rock-salt TiC (Fm-3m), +1.5% uniaxial strain along [110]
functional: DFT (LDA)
remark: without LO-TO splitting
top zone-centre optical mode: 558 1/cm

V4ZnAlN2 (P-6m2)
functional: TM
remark: doubtful: the cell isn't fully relaxed
average DOS within approximately ±0.2 eV of the Fermi level: 0.612 states/eV per atom

B1 cesium fluoride
functional: DFT (LDA)
m_e*: 0.40 m_0

zinc ruthenium arsenide ZnRuAs (P4/nmm, #129)
functional: DFT (r2SCAN)
mean atomic volume: 15.8 Å³/atom

copper manganese selenide Cu4MnSe4 (I-42m, #121), under an applied pressure of 16 GPa
functional: PET-OMat-S (machine-learned potential)
mean atomic volume: 16.6 Å³/atom

vanadium molybdenum nitride VMo2N3 (R32, #155)
functional: WC
mean atomic volume: 9.5 Å³/atom

half-Heusler TiIrAs (F-43m)
functional: SCAN
computed band gap: 0.90 eV

vanadium manganese tin carbide VMn3Sn2C2 (P3m1, #156)
functional: PET-OMat-S (machine-learned potential)
lowest zone-centre optic mode frequency (negative when imaginary): 61.96 1/cm

Zr4S7Te (R3m, #160)
functional: BLYP
ΔH_f: -1.53 eV per atom

SrAg2P4 (I4/mmm), on the lattice of SrPd2P4
functional: WC
average DOS within approximately ±0.2 eV of the Fermi level: 0.375 states/eV per atom

Zr3W3Ge2Si (P-62m, #189)
functional: hybrid DFT (HSE06)
average DOS within approximately ±0.2 eV of the Fermi level: 0.667 states/eV per atom
polycrystalline shear modulus in the Voigt-Reuss-Hill approximation: 88.34 GPa
Hill-averaged Young's modulus: 229.7 GPa
elastic stiffness c11: 298.4 GPa
elastic stiffness c12: 139.0 GPa
elastic stiffness c13: 147.6 GPa

intermetallic NbCoMo4 (Cmmm, #65), at the lattice parameters of NbWMo4
functional: r2SCAN+rVV10
computed band gap: 0.00 eV

intermetallic PtNi3Al4 (Cmmm, #65)
functional: LAK
mean atomic volume: 12.7 Å³/atom

hcp cobalt (P63/mmc, #194), -1% uniaxial deformation along [1-100]
functional: EAM (force field)
mean atomic volume: 11.1 Å³/atom
observed: unstrained Co (P63/mmc): volume 11.08 Å³/atom (diffraction)

intermetallic Ir2Zn3 (P-3m1, #164)
functional: PET-OMat-S (machine-learned potential)
lowest zone-centre optic mode frequency (negative when imaginary): 86.91 1/cm

intermetallic Sr2IrGa (R3m, #160)
functional: DFT (r2SCAN)
remark: doubtful: two programs disagree under PBEsol
cell parameter along the c axis: 24.64 angstrom